Computed values

formula & space group & system & experiment & method & remark & result \\
\hline
2H-gallium arsenide & - & under biaxial strain of -3% in the (11-20) plane & unstrained GaAs (F-43m): hole mass 0.5 m_e (averaged) & TASK & - & m_h* (harmonic average over directions) 0.215 m0 \\
HfCrRuAl & F-43m & +1.6% biaxial strain in the (111) plane & - & HSE & - & highest spin moment of any atom 3.425 μ_B \\
ordered InBr1.5I1.5 & P-6, hexagonal & under 3 GPa & - & HSE06+D3(BJ) & - & calculated E_g^dir 2.405 eV \\
TiCoGe & P63/mmc & - & - & TM & - & near-Fermi-level density of states (DOS, window half-width ≈ 0.2 eV) 0.849 states/eV per atom; ΔE relative to P-62m 59.52 meV/atom \\
Ni4Pt3 & R3, rhombohedral & - & - & HSE & - & near-Fermi-level density of states (DOS, window half-width ≈ 0.2 eV) 0.414 states/eV per atom; spin polarization near the Fermi level -49.80 %; highest spin moment of any atom 1.231 μ_B \\
L10 RhTi & - & - & - & LDA & - & near-Fermi-level density of states (DOS, window half-width ≈ 0.2 eV) 1.226 states/eV per atom; average Fermi velocity 3.578 10⁵ m/s \\
AlIr4Nb2Ti & R-3m, rhombohedral & - & - & PET-OMat-S (machine-learned potential) & - & lowest zone-center optical phonon frequency (negative if imaginary) 24.11 1/cm \\
Pb2Zn3S5 & R3m & at 1.5 GPa & - & r²SCAN & - & volume 24 Å³ per atom \\
AlCuC4N4 & P-43m, cubic & - & - & HSE & - & volume 20 Å³ per atom \\
SiGe5 & P21/m, monoclinic & - & - & r²SCAN & - & average distance from the Si site to its 4 nearest neighbors 2.409 Å \\
CBrN & P4/nmm, tetragonal & under 0.5 GPa & CBrN (Pmmn) at ambient pressure: highest zone-centre phonon 2190 cm⁻¹ (polycrystal, 78 K, Raman) & PET-OMAD-S+D3(BJ) (machine-learned potential) & without LO-TO splitting & highest-frequency Γ mode without LO–TO splitting 2208 1/cm \\
GaAlPd2Mg6 & Pmm2, orthorhombic & +1% uniaxial deformation along [010], cell otherwise fixed & - & HSE12s & doubtful & E_strain 0.517 meV/atom \\
VLiSe2 & R3m, rhombohedral & under biaxial strain of +0.75% in the (0001) plane & - & GGA-PBEsol & - & volume 17 Å³ per atom \\
Zr2Hf2C3O & R-3m, rhombohedral & under 10 GPa & - & GGA-PBEsol & - & volume 12 Å³ per atom \\
LiO2I & P42/ncm, tetragonal & - & - & SevenNet-l3i5+D3(BJ) (machine-learned potential) & - & ΔH_f -1.1 eV per atom \\
Ba4AlInSn2Bi2 & Pm & - & - & GGA-PBEsol & - & ρ 6.124 g/cc; nearest-neighbor distance averaged over all atoms 3.118 Å; unit cell dimension a 8.388 Å; lattice parameter b 4.940 Å; c lattice constant 8.827 Å; β (conventional cell) 93.42 deg \\
GeAs4STe6 & P-3m1, trigonal & - & - & r²SCAN+rVV10 & - & volume 27 Å³ per atom \\
WTi3O8 & Immm, orthorhombic & - & - & HSE & - & calculated VBM–CBM gap 0.0 eV \\
AlZnAgPd & P-43m, cubic & - & - & r²SCAN & - & ΔH_f -0.4 eV per atom \\
GaNi5P & P4/mmm, tetragonal & under biaxial strain of -1% in the (100) plane & - & HSE & - & near-Fermi-level density of states (DOS, window half-width ≈ 0.2 eV) 0.096 states/eV per atom; E_strain 2.155 meV/atom; mean biaxial stress (tension positive) -3.148 GPa \\
NbKS3 & Amm2, orthorhombic & - & - & B3PW91 & doubtful: the step to a band edge, which was taken from another method's bands, may not hold here & calculated VBM–CBM gap 1.0 eV \\
NiCu6 & R-3m & - & - & r²SCAN & - & volume 11 Å³ per atom \\
Au6CsFrSe4 & C2/m, monoclinic & under biaxial strain of +0.8% in the (010) plane & - & r²SCAN & doubtful: it relaxed to a cell whose proportions differ from the given one's by over 8% & average electron effective mass 0.35 m0 \\
Cd2SnPb3Se6 & P-3m1, trigonal & - & - & MACE-MPA-0 (machine-learned potential) & without LO-TO splitting & highest-frequency Γ mode without LO–TO splitting 164 1/cm \\
Mo4Nb & C2/m, monoclinic & - & - & TM & - & near-Fermi-level density of states (DOS, window half-width ≈ 0.2 eV) 0.527 states/eV per atom \\
C5H5NS3 & P-1, triclinic & - & - & r²SCAN+D3(BJ) & - & lowest zone-center optical phonon frequency (negative if imaginary) 39.73 1/cm \\
ZnSn2CaO4 & Imm2, orthorhombic & - & - & rev-vdW-DF2 & - & calculated E_g^dir 1.583 eV \\
Al6RuNi5 & Cmmm, orthorhombic & - & - & GGA-PBEsol & - & near-Fermi-level density of states (DOS, window half-width ≈ 0.4 eV) 0.470 states/eV per atom; Voigt–Reuss–Hill shear modulus 60.53 GPa; Young's modulus (Voigt–Reuss–Hill average) 163.3 GPa; ν_H 0.349; longitudinal wave velocity of the polycrystalline aggregate 6.372 km/s; isotropic aggregate V_S 3.071 km/s \\
S (sulfur) & P3221, trigonal & - & - & r²SCAN+D3(BJ) & - & average electron effective mass 0.64 m0 \\
ZnCu2Si2 & C2/m, monoclinic & (001) biaxial strain, ε_∥ = +2%, ε_⊥ = 0 & - & HSE & - & near-Fermi-level density of states (DOS, window half-width ≈ 0.2 eV) 0.248 states/eV per atom; E_strain 7.938 meV/atom; mean biaxial stress (tension positive) 4.116 GPa \\
Sn2CdNa6 & C2/m, monoclinic & under biaxial strain of -1% in the (100) plane & - & r²SCAN & - & near-Fermi-level density of states (DOS, window half-width ≈ 0.2 eV) 0.086 states/eV per atom; E_strain 1.062 meV/atom; mean biaxial stress (tension positive) -0.483 GPa \\
Ni5Mn & Imm2, orthorhombic & - & - & GGA-PBEsol & not the ground state & volume 11 Å³ per atom \\